Simulation summary

Compound	Space group	experiment	Functional	Result
TiVSe2I2	Imm2	-	r²SCAN+rVV10	largest local moment 2.00 μ_B; spontaneous magnetization 0.22 T; E(lowest non-FM order) − E(FM) 4 meV per magnetic atom
NaZnAs	P-6m2	-	r²SCAN+rVV10	crystallographic density Dx 4.08 g/cm³; energy relative to the most stable decomposition products 52 meV/atom; cohesive energy per atom 2.44 eV/atom
VBrCl	I4₁md, #109	-	r²SCAN+U	crystallographic density Dx 3.75 g/cm³
Lu-Rh-Al compound Lu₂RhAl₂	Immm, #71	-	DFT (PBE)	net spin moment 0.00 Bohr magnetons per atom
GdCr2	C2	-	r²SCAN+rVV10	net spin moment 0.00 Bohr magnetons per atom
ammonium fluoride	P6₃mc, #186	density 1.0092 g/cm³ (wurtzite (B4))	HSE06 hybrid DFT	theoretical direct gap Eg^dir 8.08 eV; crystallographic density Dx 1.01 g/cm³; energy relative to the most stable decomposition products -43 meV/atom
Fe-Ni-Rh compound Fe₈NiRh	P1, #1	-	r2SCAN meta-GGA	average volume per atom 12.0 Å^3/atom
lithium silver oxide (LiAgO₂)	Pmna, #53	-	HSE06 hybrid DFT	average volume per atom 11.5 Å^3/atom
potassium tetrafluorocuprate(II)	P2₁/c, #14	K2CuF4 (I4/mmm): volume 15.64 Å³/atom (diffraction)	r²SCAN+rVV10	average volume per atom 15.6 Å^3/atom
silver rhenium bromide (Ag₂ReBr₆)	R3̄, #148	-	r²SCAN+rVV10	net spin moment 0.00 Bohr magnetons per atom
Ca-Pt compound CaPt₂	P6₃/mmc, #194	-	the RPA on formation and cohesion (on PBEsol's orbitals)	formation energy from exact exchange plus RPA correlation (EXX+RPA) -0.86 eV/atom
samarium lutetium molybdenum telluride (Sm₃Lu₃MoTe₂)	P6̄2m, #189	-	DFT (PBEsol)	Hubbard-I promotion energy of an f electron into empty conduction states 5.5 eV
CaMn₂O₄ marokite	-	-	r²SCAN+U+rVV10	formation energy from the elements -2.48 eV/atom
TaNbS	P4/nmm	-	r²SCAN+rVV10	formation energy from the elements -0.79 eV/atom
B20 PtAl	P2₁3, #198	band gap 0 eV (cubic chiral B20 (FeSi type), metallic, no gap)	r²SCAN+rVV10	theoretical bandgap energy 0.00 eV
Tl2CdSe2	Ibam	-	r²SCAN+rVV10	average volume per atom 30.3 Å^3/atom